Simulation summary

Q: What does DFT-r2SCAN give for Y2WO6 in P42/mnm?
A: The mean atomic volume is 13.5 A^3/atom.
Experiment gives Y2WO6 (P212121) a volume of 13.01 Å³/atom (diffraction).

Q: What does DFT-r2SCAN give for Hf2Ru5Ga2 in P-3m1?
A: The E_form is -0.51 eV/atom.

Q: What does r²SCAN+rVV10 give for Pb2Sc8N7 in P63/mmc?
A: The E_form is -1.83 eV/atom.

Task: estimate the DFT-r2SCAN result for MgBeC in P4/nmm.
Answer: crystal density 2.77 g/cc, signed distance to the hull of all other phases (positive above) 177 meV/atom and cohesive energy per atom 4.33 eV/atom

Q: What does r²SCAN+rVV10 give for Cs2Au in P63/mmc?
A: The crystal density is 4.03 g/cc, the signed distance to the hull of all other phases (positive above) is 80 meV/atom, the cohesive energy per atom is 1.94 eV/atom and the Fermi-level density of states is 0.67 per eV per atom.

Q: What does DFT-r2SCAN give for BaSb2Te4 in P63mc (temperature: 300, doping: 20)?
A: The n-type Fermi surface complexity factor N_v*K* at 10²⁰ cm⁻³ and 300 K is 0.3, the n-type power factor anisotropy at 300 K (best-axis peak over worst-axis value at the same doping) is 26.5, the complexity factor (p-type, 10²⁰ carriers/cm³, 300 K) is 0.7 and the peak σS² along the most favourable axis relative to σS² along the least favourable axis at equal p-type doping (300 K) is 6.1.

Task: estimate the DFT-r2SCAN result for the Ir2Ga2Sn(112) surface in P-4c2.
Answer: surface formation energy 1.49 J/m^2

Task: estimate the RPBE result for the ZrCo2Ge2(001) surface in I4/mmm.
Answer: E_ads(N) from RPBE -0.51 eV

Task: estimate the DFT-r2SCAN result for ZnGa2GeAsP3 in P212121.
Answer: static dielectric constant for point-charge screening 12.3

Task: estimate the derived from HSE06, and from the study of doping limits (r²SCAN+rVV10, against HSE06's band edges) result for alpha-SnO in P4/nmm.
Answer: Fermi energy range ΔE_F between the two doping limits 1.54 eV

Task: estimate the the study of a defect (r²SCAN+rVV10, against HSE06's band edges) result for H at an interstitial site in HgSi2O4 in R-3m.
Answer: defect formation energy (DFE) with E_F at the center of the band gap, under defect-favoring growth conditions 1.51 eV

Q: What does RPA, on RPBE's structures give for the (0001) surface of RhPt2Cu in R-3m (sites: 1)?
A: The H adsorption energy (RPA) is -0.29 eV, the adsorption energy of OOH in the random phase approximation is 4.31 eV and the RPA relative adsorption energy E_ad(H) − E_ad(OOH) is -4.60 eV.

Task: estimate the DFT-r2SCAN result for Pt4Cu3Au12 in R3.
Answer: computed E_g 0.00 eV

Task: estimate the r²SCAN+rVV10 result for Cs10Si4Te2Se in Cm.
Answer: elastic shear modulus 6 GPa and E-modulus 15 GPa

Task: estimate the r²SCAN+U result for La2MgHfO6 in R-3.
Answer: crystal density 7.33 g/cc

Q: What does DFT-r2SCAN give for ZrNiGe half-Heusler?
A: The mean atomic volume is 16.7 A^3/atom.

Q: What does DFT-HSE06 give for SrMgBe4N4 in P4cc?
A: The computed minimum vertical gap between the valence and conduction bands is 3.36 eV, the computed band gap with SOC is 3.15 eV, the crystal density is 2.83 g/cc and the signed distance to the hull of all other phases (positive above) is 160 meV/atom.

Task: estimate the DFT-HSE06 result for ordered Hg0.5Cd0.5P2 in Pc.
Answer: computed E_g 1.01 eV

Q: What does DFT-r2SCAN give for Mn5GaSi in P4/nmm?
A: The crystal density is 6.55 g/cc, the signed distance to the hull of all other phases (positive above) is 51 meV/atom, the cohesive energy per atom is 3.58 eV/atom and the Fermi-level density of states is 0.39 per eV per atom.

Q: What does DFT-HSE06 give for AcCu8In7O16 in Cmcm?
A: The mean atomic volume is 14.4 A^3/atom.

Q: What does r²SCAN+rVV10 give for SbSe2 in C2/m?
A: The E_form is -0.23 eV/atom.

Task: estimate the r²SCAN, with faces that a learned potential relaxed and DFT didn't result for KIr4Zn2As2 in P4/mmm.
Answer: E_form of a 5 nm particle from MLFF-relaxed slabs not re-relaxed in DFT -0.138 eV/atom

Task: estimate the DFT-r2SCAN result for Sr5Ge3H in I4/mcm.
Answer: incompressibility 36 GPa

Q: What does DFT-r2SCAN give for Hf2Nb5C5 in P-1?
A: The crystal density is 9.17 g/cc, the signed distance to the hull of all other phases (positive above) is 42 meV/atom, the cohesive energy per atom is 7.65 eV/atom and the Fermi-level density of states is 0.42 per eV per atom.